DFT results

Compound	Space group	System	Method	Remark	Result	lab value
CuIrF6	No. 2	-	r2SCAN	-	average vibrational frequency of the copper atoms 201 cm^-1; average vibrational frequency of the iridium atoms 191 cm^-1; average vibrational frequency of the fluorine atoms 328 cm^-1	-
KBr	Pm-3m	-	r²SCAN+rVV10	-	average on-site force constant of K 26 N/m; average on-site force constant of Br 33 N/m	-
CdSb2	I4122	-	HSE06 + spin-orbit coupling	-	undoped conductivity σ along lattice vector a divided by scattering time τ at 300 K 0.00078 ×10¹⁸ per Ω m s; undoped conductivity σ along lattice vector a divided by scattering time τ at 600 K 0.095 ×10¹⁸ per Ω m s; undoped conductivity σ along lattice vector a divided by scattering time τ at 900 K 0.68 ×10¹⁸ per Ω m s; intrinsic c-axis conductivity normalised by the relaxation time τ at 300 K 0.0017 ×10¹⁸ per Ω m s; intrinsic c-axis conductivity normalised by the relaxation time τ at 600 K 0.19 ×10¹⁸ per Ω m s; intrinsic c-axis conductivity normalised by the relaxation time τ at 900 K 1.4 ×10¹⁸ per Ω m s	-
Mg2TeS	No. 156	-	r²SCAN+rVV10 and r²SCAN	-	largest squared electromechanical coupling factor for thickness-shear vibration 7.7 %; maximum e_31,f 0.41 C/m2; (e_31,f²/ε)_max 2.3 GPa	-
SrBi2O6	No. 162	-	r2SCAN	-	∂P_a/∂T at constant strain at 300 K 1.9 MPa/K; compressive thermal stress along b per unit temperature rise in a fixed cell at 300 K 1.9 MPa/K; thermal pressure coefficient along the c axis at 300 K 1.4 MPa/K	-
LiVP2O7	No. 4	600 K	r²SCAN+U	-	cutoff frequency for 50% of the phonon heat transport 62 cm^-1; cutoff frequency for 90% of the phonon heat transport 188 cm^-1	-
Cu4Mo5O17	No. 2	free holes	r²SCAN + spin-orbit coupling	The undoped crystal's own electrons and holes change the coefficient by 10 μV/K or more up to 10¹⁸ per cm³ at 600 K and up to 10²⁰ at 900 K, and the second set's often at heavier doping and lower temperature too. Those values, of which some even have their sign reversed, hang on the gap, and on giving electrons and holes the same relaxation time. r2SCAN usually makes a gap too narrow. HSE06 gives these bands a gap of 1.66 eV; The holes are so heavy that they may hop rather than move in bands, which the calculation assumes	max. power factor/τ (T = 300 K) 2.7 ×10¹⁰ W/(m K² s); max. power factor/τ (T = 600 K) 2.9 ×10¹⁰ W/(m K² s); max. power factor/τ (T = 900 K) 2.9 ×10¹⁰ W/(m K² s)	-
In6S7	No. 11	-	r2SCAN	-	average on-site force constant of In 100 N/m; average on-site force constant of S 101 N/m	-
HgCdS2	No. 31	electron transport	HSE06 + spin-orbit coupling	-	absolute Seebeck coefficient S(T = 300 K) at doping level N = 1e+18 cm⁻³ -229 uV/K; absolute Seebeck coefficient S(T = 300 K) at doping level N = 1e+19 cm⁻³ -80 uV/K; absolute Seebeck coefficient S(T = 300 K) at doping level N = 1e+20 cm⁻³ -22 uV/K	-
BaY2PdO5	P4/mbm	at 600 K	r2SCAN	-	median phonon mean free path for heat conduction 3.5 nm; κ-weighted median phonon speed 2.7 km s⁻¹; median lifetime of heat-carrying phonons 1.6 ps	-
Ag2SiP2	No. 122	-	r2SCAN	-	strongest IR peak position 509 cm^-1; integrated intensity of the strongest infrared absorption band 784 km/mol; summed IR intensity ΣI_IR 1426 km/mol; highest LO frequency of the IR-active modes 527 cm^-1	-
Nb5Ga3	I4/mcm	-	r2SCAN	-	relative change in cell parameter a (%) for a relative volume change of 1% 0.32; percentage lattice strain Δc/c at 1% volume dilatation 0.37	-
La2ZnS4	No. 62	-	r²SCAN+rVV10	-	S a-axis RMS displacement at 298 K 0.116 Å; root mean square displacement (RMSD) of S along the crystallographic b axis at 298 K 0.116 Å; root mean square atomic displacement (S, ∥ c, 298 K) 0.111 Å	-
Mg3HgSe4	No. 31	300 K	r²SCAN+rVV10	-	a-axis phonon thermal conductivity κ_ph 2.2 W/m-K; κ_lat (b axis) 1.8 W/m-K; κ_lat (c axis) 2.5 W/m-K	-
ZnInAsSe	No. 160	300 K	r²SCAN+rVV10	-	κ_L 10 W/m-K; phonon thermal conductivity of the isotopically pure crystal 10 W/m-K; lattice contribution to the thermal conductivity with 100 nm grains 4.9 W/m-K; phonon thermal diffusivity 6.5 mm²/s; heat capacity at constant volume (C_v) 1.55 MJ/(m³ K); heat-capacity-weighted anharmonic phonon linewidth as a percentage of frequency 1.6	-
BaP2O6	P21/c	-	r2SCAN	-	average volume per atom 14.1 Å^3/atom	volume = 13.94 Å³/atom (diffraction)